First-principles data

formula  symmetry  system  expt.  functional  remark  result
Ti6Co5Ir  Immm  -2% axial strain in the [010] direction  -  hybrid DFT (HSE06)  -  density of states N(E) averaged over approximately E_F ± 0.4 eV 0.385 states/eV per atom; spin polarization ratio near the Fermi energy 57.24 %; maximum spin magnetic moment on a single atom 1.798 μB; E_strain 4.058 meV per atom; stress along the uniaxial loading direction (positive for tension) -4.791 GPa
ordered CdCu2S2.5Se0.5  P3m1  -  -  DFT-PBEsol  -  density of states N(E) averaged over approximately E_F ± 0.4 eV 0.672 states/eV per atom
ordered Ta0.75Nb0.25FeCoGa  P-43m  (111) biaxial strain, ε = +1.5%  -  DFT-PBEsol  -  density of states N(E) averaged over approximately E_F ± 0.4 eV 0.623 states/eV per atom; spin polarization ratio near the Fermi energy 49.80 %; maximum spin magnetic moment on a single atom 0.586 μB; avg. in-plane stress (+ = tension) 6.228 GPa
RhFeNi2O6  R3  ordered R3 structure with 100% unlike-atom pairs  -  DFT (r2SCAN)  -  density of states N(E) averaged over approximately E_F ± 0.4 eV 0.338 states/eV per atom; spin polarization ratio near the Fermi energy 91.18 %; maximum spin magnetic moment on a single atom 3.969 μB
La4PdPt3Si4  C2  +2% (001) biaxial strain, out-of-plane dimension fixed  -  mBEEF  -  density of states N(E) averaged over approximately E_F ± 0.4 eV 0.608 states/eV per atom
LaBiS  P4/nmm  -  -  DFT (LDA)  doubtful  density of states N(E) averaged over approximately E_F ± 0.4 eV 0.216 states/eV per atom
Ti6W5Al  Immm  -1.5% uniaxial strain along [100]  -  DFT-PBEsol  -  density of states N(E) averaged over approximately E_F ± 0.4 eV 1.130 states/eV per atom; E_strain 1.916 meV per atom; stress along the uniaxial loading direction (positive for tension) -1.926 GPa
cobalt distannide (CoSn2)  Fddd  -  -  vdW-DF2  -  density of states N(E) averaged over approximately E_F ± 0.4 eV 0.599 states/eV per atom
CuRh2Se4  Fd-3m  -1.5% biaxial strain in the (100) plane  -  DFT-PBEsol  -  density of states N(E) averaged over approximately E_F ± 0.4 eV 0.436 states/eV per atom; E_strain 2.733 meV per atom; avg. in-plane stress (+ = tension) -1.619 GPa
Cr5B3  I4/mcm  +1.5% biaxial strain in the (001) plane  -  hybrid DFT (HSE06)  -  density of states N(E) averaged over approximately E_F ± 0.4 eV 0.523 states/eV per atom; E_strain 8.180 meV per atom; avg. in-plane stress (+ = tension) 9.650 GPa
ZrTeSe  P-3m1  at the lattice parameters of PdTeSe  -  HSE06+D3(BJ)  -  density of states N(E) averaged over approximately E_F ± 0.4 eV 0.260 states/eV per atom
Mo2WSi3C6  P3m1  -  -  LAK  -  density of states N(E) averaged over approximately E_F ± 0.4 eV 0.391 states/eV per atom
VAu4  C2/m  -  VAu4 (I4/m): ordered moment 1 μB (for V, pulsed-field magnetization)  DFT-PBEsol  -  density of states N(E) averaged over approximately E_F ± 0.4 eV 0.763 states/eV per atom; maximum spin magnetic moment on a single atom 2.022 μB
Ni2GeS4  Fd-3m  -  -  optB88-vdW  -  density of states N(E) averaged over approximately E_F ± 0.4 eV 0.697 states/eV per atom
Co4RhVS8  R3m  -  -  DFT-PBEsol  doubtful: the average over energy may be far from the value at the Fermi level itself, and can even change the other way  density of states N(E) averaged over approximately E_F ± 0.4 eV 0.654 states/eV per atom
TiW2Mo4Al  R3m  +2% axial strain along [0001] at fixed cross-section  -  DFT (r2SCAN)  -  density of states N(E) averaged over approximately E_F ± 0.4 eV 0.826 states/eV per atom; E_strain 6.442 meV per atom; stress along the uniaxial loading direction (positive for tension) 6.841 GPa